{"compound": "Gd₃OSn", "space_group": "No. 221", "method": "r2SCAN+rVV10", "formation energy per atom [eV/atom]": -1.6}
{"compound": "Ba3ZnIn", "space_group": "Cmcm", "method": "r2SCAN+rVV10", "formation energy per atom [eV/atom]": -0.3}
{"compound": "discandium carbide", "space_group": "No. 164", "method": "r²SCAN", "formation energy per atom [eV/atom]": -0.6}
{"compound": "wolframite-type manganese(II) molybdate", "method": "r2SCAN+U", "formation energy per atom [eV/atom]": -2.1, "experiment": "MnMoO4 (C2/m): formation enthalpy -1190 kJ/mol (298 K, thermochemical tables)"}